Computed values

[r2SCAN+D3(BJ)] Cu2ZnCdV2O8 (space group C2/m) (remark: doubtful): static relative permittivity = 15.2
[MACE-MPA-0 (machine-learned potential)] Cr3MnSn2 (space group P4mm): C44 = 65.95 GPa, Poisson's ratio from the Hill-averaged bulk and shear moduli = 0.235, speed of sound (longitudinal, polycrystalline) = 4.070 km s⁻¹, transverse sound velocity vt of the polycrystalline aggregate = 2.396 km s⁻¹, Debye characteristic temperature from elastic data = 321.5 K
[DFT (LDA)] SrCaAlTaO6 (space group F-43m): mean atomic volume = 11.2 A^3/atom
[DFT-PBEsol] Lu2InGaN4 (space group Amm2): mean atomic volume = 14.9 A^3/atom
[DFT-r2SCAN] Ag2Ga2SSe3 (space group C2): lowest q = 0 optical phonon frequency ν_opt (minus sign if imaginary) = 24.48 cm⁻¹
[PBEsol0] Cs3KSe2 (space group P-4m2): calculated electronic band gap = 3.14 eV
[r2SCAN+SOC] TiRu4Pt (space group F-43m): DOS near EF (about ±0.2 eV) = 1.581 states/eV per atom
[rev-vdW-DF2] B2 YZn (space group Pm-3m): C44 = 43.55 GPa, Poisson's ratio from the Hill-averaged bulk and shear moduli = 0.273, speed of sound (longitudinal, polycrystalline) = 4.364 km s⁻¹, transverse sound velocity vt of the polycrystalline aggregate = 2.439 km s⁻¹, Debye characteristic temperature from elastic data = 286.1 K; vs experimental value: C44 47.3 GPa (single crystal, single-crystal measurement), Debye temperature 306.8 K (single crystal, from elastic constants, single-crystal elastic constants)
[MACE-MPA-0 (machine-learned potential)] TiGeTe (space group P4/nmm) (remark: without LO-TO splitting): highest phonon wavenumber at q = 0 (without LO–TO splitting) = 260 cm⁻¹
[DFT-r2SCAN] La3O4Br (space group P4/mmm) (remark: without LO-TO splitting): highest phonon wavenumber at q = 0 (without LO–TO splitting) = 521 cm⁻¹
[r2SCAN+D3(BJ)] WSSe (space group Cm): highest Γ-point phonon frequency of the simulation cell = 418.5 cm⁻¹
[PBE0] BSi2As (space group I-42d), +1.5% biaxial strain in the (001) plane, other dimensions held: calculated lowest direct band-gap energy E_dir = 1.302 eV
[r2SCAN+SOC] KInS (space group Pnma): mean atomic volume = 27.4 A^3/atom
[DFT (LDA)] Cd4SSe2Te (space group R3m): mean atomic volume = 22.4 A^3/atom
[DFT-PBEsol] MnFeNi10 (space group C2/m) (remark: without LO-TO splitting): highest phonon wavenumber at q = 0 (without LO–TO splitting) = 308 cm⁻¹
[TM] Heusler FeCo2Ge (space group Fm-3m): mean atomic volume = 11.4 A^3/atom
[DFT-HSE06] CaLaZnNbO6 (space group P1): formation enthalpy = -2.90 eV per atom
[DFT-HSE06] CaAg2GeS4 (space group I222), +1.5% uniaxial strain along [100], other dimensions held (remark: without LO-TO splitting): highest phonon wavenumber at q = 0 (without LO–TO splitting) = 389 cm⁻¹
[OFR2] CoCu3 (space group R-3m), on the lattice of CoPt3: total magnetic moment per atom = 0.48 Bohr magnetons per atom
[DFT-PBEsol] Mn2FeGa (space group P4/mmm): lowest q = 0 optical phonon frequency ν_opt (minus sign if imaginary) = 151.9 cm⁻¹
[DFT-PBEsol] SiSn (space group P63mc), at 4 GPa: mean atomic volume = 25.4 A^3/atom
[r2SCAN+D3(BJ)-ATM] Rb2HOCl (space group P21/m): formation enthalpy = -1.78 eV per atom
[DFT-PBEsol] TiTaMnPt (space group F-43m) (remark: without LO-TO splitting): highest phonon wavenumber at q = 0 (without LO–TO splitting) = 235 cm⁻¹
[DFT (LDA)] TiSnS2Se2 (space group P1) (remark: doubtful): DOS near EF (about ±0.4 eV) = 0.322 states/eV per atom